Calculated properties

## trigonal Sc₂Hf₂InGaN₂ (P3m1, no. 156)
r2SCAN meta-GGA results
resistivity at 300 K: 16.9 μΩ cm

## monoclinic Cu₂MgO₄ (P2/c, no. 13)
Meep, on r2SCAN with the gap of HSE06 results
wire-grid extinction ratio at 365 nm: 8.2 dB
wire-grid transmittance at 365 nm: 82 %

## tetragonal HfNbC₂ (I4₁/amd, no. 141)
r2SCAN meta-GGA results
shear modulus: 210 GPa
Young's modulus: 504 GPa

## monoclinic Fe₂WO₅ (Cc, no. 9)
r2SCAN+U results
shear modulus: 50 GPa
Young's modulus: 134 GPa

## triclinic Na₂B₁₄P₂O₅N₁₄H₂ (P1̄, no. 2)
HSE06 hybrid DFT results
theoretical band gap: 5.73 eV

## rhombohedral Cs₇Tl₆In₅ (R3c, no. 161)
r2SCAN+rVV10 results
magnetic moment: 0.00 μB/atom

## rhombohedral V₆MnFe₃ (R3̄m, no. 166)
r2SCAN meta-GGA results
magnetic moment: 0.00 μB/atom

## C15 MgCu₂
r2SCAN meta-GGA results
bulk modulus: 104 GPa
expt.: bulk modulus 89.4 GPa (Voigt average from measured stiffnesses)

## monoclinic Ti₃V₂O₁₁ (C2, no. 5)
r2SCAN+U results
density: 3.77 g/cm³
energy above competing phases: 33 meV/atom

## hexagonal Hf₁₈Rh₂Bi₇ (P6̄2m, no. 189), gap: HSE06
r2SCAN, with independent particles results
thickness for an optical density of 3 at 193 nm: 45 nm
film's refractive index n at 193 nm: 1.85
film's extinction coefficient k at 193 nm: 2.35

## tetragonal IrVO₄ (I4₁md, no. 109)
r2SCAN+U results
volume: 10.3 Å³/atom

## ordoñezite (zinc antimonate)
HSE06 hybrid DFT results
theoretical least direct gap: 2.77 eV
theoretical band gap with spin-orbit coupling: 2.77 eV
expt.: band gap 3.31 eV (single crystal, 295 K, UV-vis absorption edge), band gap 3.35 eV (powder, UV-vis diffuse reflectance)